Simulation summary

1. Co2Ni3 (Immm), (001) surface, 6.1 Å film: PBEsol calculated VBM–CBM gap 0.00 eV
2. α-cristobalite SiO2: PW91 calculated VBM–CBM gap 5.99 eV [observed: SiO2 (phase not stated): band gap = 9.0 eV (indirect)]
3. monoclinic Sn2GeSiO8 (C2/m): HSE03 calculated VBM–CBM gap 2.65 eV
4. GaAlN2 (P3m1), (11-20) surface, 6.3 Å film: HSE06@PBE calculated VBM–CBM gap 3.55 eV
5. NaCl (110) surface, film thickness 9.9 Å: PBE+D4 calculated VBM–CBM gap 4.26 eV [observed: bulk NaCl (NaCl type, Fm-3m): band gap = 8.5 eV]
6. orthorhombic Ge2N2O (010) surface (Cmc21), film thickness 5.8 Å: HSE06 calculated VBM–CBM gap 2.76 eV
7. CNH6F (R3m): HSEsol calculated VBM–CBM gap 7.92 eV
8. anatase TiO2 (100) surface (I41/amd), film thickness 7.6 Å: PBEsol calculated VBM–CBM gap 2.32 eV [observed: bulk TiO2 (anatase, I41/amd): band gap = 3.21 eV (powder, UV-vis diffuse reflectance)]
9. monoclinic W2NbZr3N6 (Cm): optB88-vdW calculated VBM–CBM gap 0.00 eV
10. 2H-WTe2 (P63/mmc), sheet, 1 layer: LDA calculated VBM–CBM gap 1.10 eV [observed: WTe2 (1T'): band gap = 0.06 eV (monolayer, film, epitaxial, approximate, spin-orbit gap, STS and ARPES)]
11. monoclinic BaSeS (Cc): HSE06@PBE calculated VBM–CBM gap 1.99 eV
12. tetragonal AgO (001) surface (I41/a), film thickness 9.2 Å: LAK calculated VBM–CBM gap 0.00 eV [observed: bulk AgO (P21/c): band gap = 1.1 eV (upper end of a quoted experimental range)]
13. CrP, (001)-oriented slab, t ≈ 9 Å, outermost P atoms replaced with Sb: LDA calculated VBM–CBM gap 0.00 eV
14. wurtzite InAs (10-10) surface, film thickness 14.9 Å: WC calculated VBM–CBM gap 0.39 eV [observed: InAs (wurtzite, P63mc): band gap = 0.48 eV (nanostructure, 10 K, polarized photocurrent spectroscopy)]
15. rhombohedral WS2: HSE06@PBE calculated VBM–CBM gap 1.38 eV [observed: optical gap = 2.07 eV (3R)]
16. hexagonal FeNi (11-20) surface (P-6m2), film thickness 4.9 Å: PBE calculated VBM–CBM gap 0.00 eV